First-principles data

Task: estimate the GW (G0W0 from r2SCAN) result for pseudobrookite-type Ga2TiO5.
Answer: calculated band gap 5.2 eV

Q: What does DFT (r2SCAN) give for SrMg2 (Fd-3m, No. 227)?
A: The calculated band gap is 0.0 eV.

Task: estimate the hybrid DFT (HSE06) result for MgTiRhGa (F-43m, No. 216).
Answer: calculated band gap 1.1 eV

Task: estimate the hybrid DFT (HSE06) result for ZrIrP (Pnma, No. 62).
Answer: calculated band gap 0.0 eV

Q: What does hybrid DFT (HSE06) give for Na5PS4F2 (Amm2)?
A: The calculated band gap is 3.7 eV.

Task: estimate the hybrid DFT (HSE06) result for C5H3CuIN3S (P21/c).
Answer: calculated band gap 2.4 eV

Task: estimate the hybrid DFT (HSE06) result for MnNbTe4 (P2/m).
Answer: calculated band gap 0.0 eV

Q: What does DFT (r2SCAN) give for Mn2FeIr (I-4m2, No. 119)?
A: The calculated band gap is 0.0 eV.

Q: What does DFT (r2SCAN) give for niobium(V) oxynitride (C2/m, No. 12)?
A: The calculated band gap is 2.0 eV.
When NbON (P21/c) is measured, the optical gap is 2.1 eV (at an unstated temperature, on a film).

Task: estimate the hybrid DFT (HSE06) result for Li5Fe3Sn2O10 (P-1, No. 2).
Answer: calculated band gap 1.6 eV

Q: What does hybrid DFT (HSE06) give for NaAg(NO3)2 (C2/c, No. 15)?
A: The calculated band gap is 4.0 eV.

Task: estimate the DFT (r2SCAN) result for Zr2VFe5B2 (P4/mbm, No. 127).
Answer: calculated band gap 0.0 eV

Task: estimate the DFT (r2SCAN) result for CaY2GaO (P4/mmm).
Answer: calculated band gap 0.0 eV

Q: What does DFT (r2SCAN) give for VFe2Co (F-43m, No. 216)?
A: The calculated band gap is 0.0 eV.

Q: What does hybrid DFT (HSE06) give for Ce2CuBr8 (P1, No. 1)?
A: The calculated band gap is 2.0 eV.

Q: What does DFT (r2SCAN) give for Ba5Pt (Cm)?
A: The calculated band gap is 0.0 eV.